First-principles data

r2SCAN run on RhCu3Al6 (P3m1) finished: mean Bader basin volume (Rh) = 31.2 Å³, mean Bader basin volume (Cu) = 21.5 Å³, mean Bader basin volume (Al) = 8.7 Å³
r2SCAN run on Cs3Sr2CeO6 (C2/m) finished: volume = 20.5 Å³/atom
GW (G₀W₀@r2SCAN) run on BeGeN2 (Pna21, #33) finished: calculated band gap = 5.53 eV [observed: BeGeN2 (Pmc21): band gap 4.9 eV (powder, diffuse reflectance)]
r2SCAN run on Be2As2O7 (C2/c, #15) finished: nearest neighbours (Be–O) = 1.59 Å, nearest neighbours (As–O) = 1.64 Å
r2SCAN run on TiNbCP (P63mc) finished: plasma frequency = 2.75 eV, rms Fermi velocity = 4.31 ×10⁵ m/s, resistivity times mean free path = 30.6 ×10⁻¹⁶ Ω m², lowest plasma frequency = 2.71 eV, highest plasma frequency = 2.83 eV, resistivity times mean free path along best axis = 29.8 ×10⁻¹⁶ Ω m²
r2SCAN run on TiTlNaF6 (P312, #149) finished: mean Bader basin volume (Na) = 8.3 Å³, mean Bader basin volume (Tl) = 32.3 Å³, mean Bader basin volume (Ti) = 6.5 Å³, mean Bader basin volume (F) = 17.1 Å³
r2SCAN run on BaSrAuIn (Amm2) finished: wavelength (dip in reflectance) = 410 nm, reflectance (dip in reflectance) = 24 %
r2SCAN run on TmKS2 (R-3m, #166) (remark: 4f levels left out) finished: energy above hull = 0.0 meV/atom, density = 4.52 g/cm³